Computed values

| Crystal | Space group | experimental value | Functional | Calculated band gap [eV] |
|---|---|---|---|---|
| Ni2In-type strontium fluoride | - | - | HSE06 | 8.4 |
| Cu2CdSiS4 | Pmc21 | Cu2CdSiS4 (wurtz-stannite, Pmn21): band gap 2.45 eV (300 K, indirect) | HSE06 | 2.3 |
| Ga3N2O2F11 | C2/m | - | r²SCAN+rVV10 | 3.0 |
| Tl2Hg2ZnS4 | C2/c | - | HSE06 | 2.4 |
| Be2PoTe | P-4m2 | - | HSE06 | 2.1 |
| NiAs-type magnesium sulfide | - | - | DD-r²SCANH | 5.3 |
| LaY2C4 | C2/m | - | vdW-DF3-opt2 | 0.0 |
| Ag3Au5S4 | R-3m | - | HSE06 | 1.5 |
| TlAlTe2 | I4/mcm | - | G0W0 with spin-orbit coupling | 1.2 |
| ZrSnO4 | Pmn21 | - | r²SCAN | 3.0 |
| lutetium monochloride | P-6m2 | - | HSE06 | 0.0 |
| BaSr6PbBe4Ti7O26 | P1 | - | HSE06 | 3.3 |
| Fe2OsTe6 | P-31m | - | r²SCAN | 0.4 |
| Sr8Be2GeSi5B4O28 | P-4 | - | HSE06 | 6.4 |
| BaSrScTaO6 | F-43m | - | r²SCAN | 3.7 |
| digallium pentatelluride | P4/nnc | Ga2Te5 (I4/m): smallest direct gap 1.36 eV (film, optical absorption corrected for scattering) | HSE06 | 1.0 |